First-principles data

rMS-RPBEl predicts that BaSrCaIn2Sb4 (P21/m) (2 + 2 superlattice) (remark: doubtful: it includes the strain energy of another functional's geometry) has a formation energy of -0.70 eV/atom.

r2SCAN meta-GGA predicts that tetragonal VCoSi2 (P4/nmm, no. 129) has a formation energy of -0.37 eV/atom.

RPA@r2SCAN predicts that TiCd (P4/nmm) has a formation energy of -0.08 eV/atom.

r2SCAN meta-GGA gives tetragonal PtAuNiGa (P4/nmm, no. 129) (superlattice with 1/1 periodicity) (remark: doubtful: it includes the strain energy of another functional's geometry) a formation energy of -0.25 eV/atom.

DFT-LDA gives Ta4FeP (P4/mcc) (remark: doubtful: it includes the strain energy of another functional's geometry) a formation energy of -0.47 eV/atom.

MACE-MPA-0 (machine-learned potential) gives wolframite-type gallium niobate a formation energy of -2.42 eV/atom.

PET-OMAD-S (machine-learned potential) gives orthorhombic Ti3Nb (Pmmn, no. 59) a formation energy of 0.06 eV/atom.

PET-MAD-S 1.6 (machine-learned potential) gives tetragonal CdPbAsP (P-4, no. 81) (superlattice with 2/2 periodicity) a formation energy of -0.02 eV/atom.

r2SCAN meta-GGA predicts that monoclinic K2Au4AsP (C2, no. 5) (superlattice with 3/3 periodicity) has a formation energy of -0.38 eV/atom.

r2SCAN meta-GGA gives orthorhombic TaCoIr (Pmmm, no. 47) (superlattice with 1/1 periodicity) a formation energy of -0.40 eV/atom.

HSE06 hybrid DFT gives cubic LaYAg2 (Fm-3m, no. 225) (remark: doubtful: it includes the strain energy of another functional's geometry) a formation energy of -0.30 eV/atom.

DFT (PBEsol) predicts that orthorhombic IrGe (Pnma, no. 62) has a formation energy of -0.33 eV/atom. Experiment gives it a formation enthalpy of -66.2 kJ/mol (by direct synthesis calorimetry).